DFT results

## SrZrO3 (Pnma)
HSE06@PBE results
computed minimum vertical band gap: 5.746 eV

## orthorhombic AlGa2NP2 (Imm2)
DFT-PBEsol results
orientationally averaged effective hole mass (harmonic average): 0.212 m0
VRH shear modulus G: 59.94 GPa
polycrystalline Young's modulus (Hill): 151.6 GPa
isotropic Poisson ratio (VRH): 0.265
hardness (Vickers, empirical estimate): 9.051 GPa

## CoNi3Si8 (Cmmm)
DFT-r2SCAN results
D(E) averaged from about 0.4 eV below to about 0.4 eV above EF: 0.160 states/eV per atom

## monoclinic Au2Ni3Fe3 (P2/m)
DFT-PBEsol results
remark: doubtful: it includes the strain energy of another functional's geometry
energy of mixing ΔE_mix (reference states: Fe3Ni5 and Fe3Au5, both in space group P2/m): 76.73 meV per atom

## rhombohedral ScSbSe2Te (R3m)
PBE+D3(BJ) results
remark: doubtful: the gap is so narrow that the bands may be inverted
electron effective mass: 0.78 m0

## tetragonal AuHf2 (I4/mmm), (0 0 1) facet, film thickness 17.3 Å
DFT-PBEsol results
vacuum work function: 4.12 eV

## ZnAl2O4 (I41/amd), Hg substituting for Al, 1 in 8
DFT-PBEsol results
remark: doubtful
energy of substitution: 9.33 eV

## BaScO2I (C2/c), Te substituting for I, 1 in 6
DFT-PBE results
remark: doubtful: it includes the strain energy of another functional's geometry
energy of substitution: 2.19 eV

## Al4P2AsSb (Cm)
DFT-PBE results
unit-cell parameter a: 13.48 angstrom
length of lattice vector b: 4.056 angstrom
unit-cell parameter c: 7.028 angstrom
volumetric mass density: 3.218 g/cm^3
average nearest-neighbor distance ⟨dNN⟩: 2.436 angstrom
lattice angle β of the conventional cell: 100.0 degrees

## c-BN, (1 1 0) facet, film thickness 3.8 Å
HSE06@PBE results
computed minimum vertical band gap: 2.172 eV
measured: BN (hexagonal (h-BN), P63/mmc): smallest direct gap = 6.45 eV (film, doped, 300 K, photocurrent excitation spectroscopy)

## WPb2 (P6222), (0001) surface, 12.7 Å film
DFT-PBE results
D(E) averaged from about 0.2 eV below to about 0.2 eV above EF: 0.815 states/eV per atom

## trigonal CuAl2 (P-3m1)
DFT-r2SCAN results
D(E) averaged from about 0.2 eV below to about 0.2 eV above EF: 0.251 states/eV per atom
⟨vF⟩: 9.675 10⁵ m/s

## rhombohedral ZnMgO2 (R3m), (11-20) facet, film thickness 9.7 Å
DFT-PBE results
CBM depth below vacuum: 3.60 eV

## CoReB, (100) thin film, about 8 Å thick, with palladium in place of the outermost cobalt
DFT (LDA) results
D(E) averaged from about 0.2 eV below to about 0.2 eV above EF: 0.671 states/eV per atom

## InGaSeTe (Cm), sheet, 1 layer
HSE06@PBE results
ionization energy: 5.87 eV

## orthorhombic Mo5Nb (Cmmm), (0 1 0) facet, film thickness 20.0 Å
DFT-PBE results
vacuum work function: 4.23 eV